Simulation summary

When the tetragonal BaZn2As2(101) surface (3.9 Å thin film) is calculated with PBE, the CBM depth below vacuum is 2.9 eV. We ran PBE on the InGa4Sb5(11-20) surface (R3m) (6.7 Å thin film) and found that its CBM depth below vacuum is 4.4 eV. We ran LDA on a nanosheet of BiSbSeTe2 (Pm) (2 monolayers) (remark: doubtful) and found that its CBM depth below vacuum is 5.3 eV. We ran PBE0@PBE on the (010) surface of SiCO4 (Cc) (3.9 Å film) and found that its CBM depth below vacuum is 1.3 eV. We ran HSE06@PBE on a sheet of gamma-InSe (R3m) (1 layer) and found that its CBM depth below vacuum is 4.1 eV. In the lab, InSe (layered, R3m) shows an electron affinity of 4.45 eV (few layers). We ran LDA on a (11-20)-oriented surface of CuInSe2 (copper indium diselenide) (R3m) (8.2 Å thin film) and found that its CBM depth below vacuum is 4.8 eV. Measurements on CuInSe2 (chalcopyrite, I-42d) find an electron affinity of 4.6 eV (300 K). We ran PBE+D4 on the In2AsSb(100) surface (Pmn21) (4.5 Å thin film) and found that its CBM depth below vacuum is 3.7 eV. We ran LDA on a nanosheet of CdI2-type platinum diselenide (layer count 1) and found that its CBM depth below vacuum is 4.5 eV.